Calculated properties

[DFT-PBE] orthorhombic HfO9Pb3Zr2 [Amm2, No. 38]: formation energy = -2.53 eV/atom
[DFT-PBEsol] orthorhombic NbO3Tl [Pbcm, No. 57]: lowest optical phonon at the zone centre (negative if imaginary) = -67.52 cm⁻¹
[DFT-PBEsol] cubic F3KNb [Pm-3m, No. 221], at 12 gigapascals: density of states within about 0.2 eV of the Fermi level = 0.982 states/eV per atom
[DFT-PBEsol] rhombohedral GaSb [R-3m, No. 166]: bulk modulus = 50 GPa; vs experimental value: GaSb (zincblende, F-43m): bulk modulus 56.3 GPa
[RPBE] trigonal Al2Re [P-3m1, No. 164] (remark: without LO-TO splitting): highest zone-center phonon frequency = 382 cm-1
[HSEsol] wurtzite AlN [P63mc]: computed smallest direct gap = 5.509 eV; vs experimental value: band gap 6.2 eV (wurtzite, 298 K)
[DFT (LDA)] trigonal MgSe2Zn [P3m1, No. 156]: volume = 23.4 Å³/atom
[DFT (LDA)] rhombohedral ClCuFH [R3m, No. 160], biaxially strained by +2% in the (0001) plane: volume = 15.9 Å³/atom
[DFT-PBE] rhombohedral LaO6RuSr2 [R-3, No. 148]: volume = 15.1 Å³/atom
[LAK] Fe3Co2Mn [P4/mmm]: net magnetic moment = 2.51 μB/atom
[DFT-PBEsol] PdPt2Co3O6 [C2/m] (remark: doubtful): density of states within about 0.4 eV of the Fermi level = 0.290 states/eV per atom
[mBJ] monoclinic B4N6ScY [Cm, No. 8]: mean electron effective mass = 1.26 m_e
[HSEsol] tetragonal AsIn2N [P-4m2, No. 115], lattice fixed to that of In2NP: computed band gap = 0.00 eV
[DFT-PBE] PtSi [Pm-3m], on the lattice of CoSi: elastic constant C44 = 225.4 GPa, Poisson's ratio (Hill average) = 0.446
[PET-OMat-S (machine-learned potential)] Mo3Co [P4/mmm]: shear modulus (Hill average) = 72.62 GPa, Young's modulus (Hill average) = 197.1 GPa, elastic constant C11 = 348.2 GPa, elastic constant C12 = 139.3 GPa, elastic constant C13 = 200.3 GPa, elastic constant C33 = 292.6 GPa
[mBJ] cubic O6SnSr2Ti [Fm-3m, No. 225]: mean electron effective mass = 0.49 m_e
[DFT-HSE06] monoclinic As2S3 [C2/m, No. 12]: computed band gap = 1.39 eV; vs experimental value: As2S3 (amorphous): optical gap 2.34 eV (optical absorption)
[rev-vdW-DF2] trigonal Se3Te5V2W2 [P3m1, No. 156], lattice fixed to that of W2Mo2Se3Te5: density of states within about 0.4 eV of the Fermi level = 0.402 states/eV per atom, spin polarisation near the Fermi level = -21.75 %, largest spin moment on one atom = 0.805 μB
[DFT-PBEsol] hexagonal TeZn [P6_422, No. 181] (remark: without LO-TO splitting): highest zone-center phonon frequency = 203 cm-1; vs experimental value: TeZn (zinc blende, F-43m): highest zone-centre phonon 177 cm⁻¹ (single crystal, 300 K, off-resonance Raman)
[DFT-r2SCAN] cubic CaCoCr4O8 [F-43m, No. 216] (remark: not the ground state): computed band gap = 1.74 eV
[vdW-DF-cx] GeSi3O8 [Pmmm], +2.4% biaxial strain in the (001) plane: volume = 8.8 Å³/atom
[PET-OMat-S (machine-learned potential)] In2Ga2P3As [R3m], +1% uniaxial strain along [0001]: volume = 24.5 Å³/atom
[DFT-r2SCAN] rhombohedral CrGaO3 [R3c, No. 161] (remark: doubtful: it includes the strain energy of another functional's geometry): formation energy = -2.24 eV/atom
[MACE-MPA-0 (machine-learned potential)] tetragonal FePd3 [I4/mmm, No. 139] (remark: without LO-TO splitting): highest zone-center phonon frequency = 200 cm-1
[PBE0@PBE] trigonal AlGaIn2N4 [P3m1, No. 156], -1.2% uniaxial strain parallel to [0001]: computed band gap = 2.19 eV
[MACE-MPA-0 (machine-learned potential)] CdSc2S4 [Ama2]: bulk modulus = 59 GPa
[DFT-PBEsol] NiAs-type BiPt: density of states within about 0.2 eV of the Fermi level = 0.462 states/eV per atom
[DFT-r2SCAN] orthorhombic Al8CuIr2Ni [C222, No. 21] (remark: doubtful: it includes the strain energy of another functional's geometry): formation energy = -0.51 eV/atom
[EAM (force field)] W4Mo3 [Fmm2], -1% biaxial strain in the (001) plane: volume = 15.6 Å³/atom
[PET-OMAD-S (machine-learned potential)] Hf2MoN3 [P-3m1]: volume = 10.9 Å³/atom
[HSE06@PBE] Te2W, freestanding sheet, +3% uniaxial strain along the shortest lattice vector, other dimensions fixed: computed band gap = 1.44 eV
[DFT-PBE] TaSiC2 [P63mc]: density = 7.782 g/cm³, mean distance to the nearest neighbour = 1.969 Å, lattice constant a = 3.213 Å, lattice constant c = 11.13 Å, mean distance from the Ta site to its 4 nearest neighbours = 2.085 Å